DFT results

At the GFN1-xTB (tight binding) level, Al2PAs (space group Cm) (remark: without LO-TO splitting) shows an ω_max(Γ) of 400 cm-1.

At the MACE-MPA-0 (machine-learned potential) level, WC-type niobium mononitride (space group P-6m2) (uniaxial strain ε = -0.5% along [0001]) (remark: without LO-TO splitting) shows an ω_max(Γ) of 550 cm-1.

According to GGA-PBEsol, Co3S4 (tricobalt tetrasulfide) (space group Fd-3m) ((001) in-plane biaxial strain of +1.5%) (remark: without LO-TO splitting) has an ω_max(Γ) of 426 cm-1. Experimentally, Co3S4 (cubic thiospinel, Fd-3m) has a highest zone-centre phonon of 389 cm⁻¹ (film, Raman spectroscopy).

At the SevenNet-0+D3(BJ) (machine-learned potential) level, ordered AlTe0.5Se0.25S0.25 (space group P3m1) (remark: without LO-TO splitting) shows an ω_max(Γ) of 448 cm-1.

According to GGA-PBEsol, NaN3 (space group C2/m) (at 4.5 GPa) (remark: without LO-TO splitting) has an ω_max(Γ) of 2287 cm-1.

At the optB88-vdW level, MgZnO2 (space group P3m1) (remark: without LO-TO splitting) shows an ω_max(Γ) of 540 cm-1.

According to MACE-MPA-0 (machine-learned potential), Sc2TiFeO6 (space group Amm2) (remark: without LO-TO splitting) has an ω_max(Γ) of 735 cm-1.

At the PBE+D3(BJ) level, 1T-tantalum(IV) sulfide (uniaxial strain ε = -1% along [1-100]) (remark: without LO-TO splitting) shows an ω_max(Γ) of 378 cm-1. Experiment gives unstrained TaS2 (2H, P63/mmc) a highest zone-centre phonon of 404 cm⁻¹ (single crystal, 300 K, Raman spectroscopy).

At the PET-OMat-S (machine-learned potential) level, ZrNbW2N4 (space group Pmm2) (remark: without LO-TO splitting) shows an ω_max(Γ) of 629 cm-1.

According to MACE-MPA-0 (machine-learned potential), AgSbSeTe (space group P3m1) (-2% biaxial strain in the (0001) plane) (remark: without LO-TO splitting) has an ω_max(Γ) of 143 cm-1.

At the PET-OMat-S+D3(BJ) (machine-learned potential) level, NaNdS2 (space group R-3m) ((0001) in-plane biaxial strain of -0.5%) (remark: without LO-TO splitting) shows an ω_max(Γ) of 271 cm-1.

According to MACE-MPA-0 (machine-learned potential), ordered Cd0.2Zn0.8S0.8Se0.2 (space group R3m) (remark: without LO-TO splitting) has an ω_max(Γ) of 314 cm-1.

According to r2SCAN+D3(BJ)-ATM, MgZn3O4 (space group P3m1) (+2.4% biaxial strain in the (0001) plane) (remark: without LO-TO splitting) has an ω_max(Γ) of 585 cm-1.

According to optB88-vdW, PbSiGe2 (space group P-4m2) (remark: without LO-TO splitting) has an ω_max(Γ) of 339 cm-1.

According to GGA-PBEsol, trigonal LN (-3% strain along the [1-100] axis, no transverse cell relaxation) (remark: without LO-TO splitting) has an ω_max(Γ) of 886 cm-1. In the lab, unstrained LiNbO3 (R-3) shows a highest zone-centre phonon of 738 cm⁻¹ (powder, Raman scattering).

At the GGA-PBEsol level, a sheet of TiSnSe4 (+1.5% biaxial strain in its plane) (remark: without LO-TO splitting) shows an ω_max(Γ) of 260 cm-1.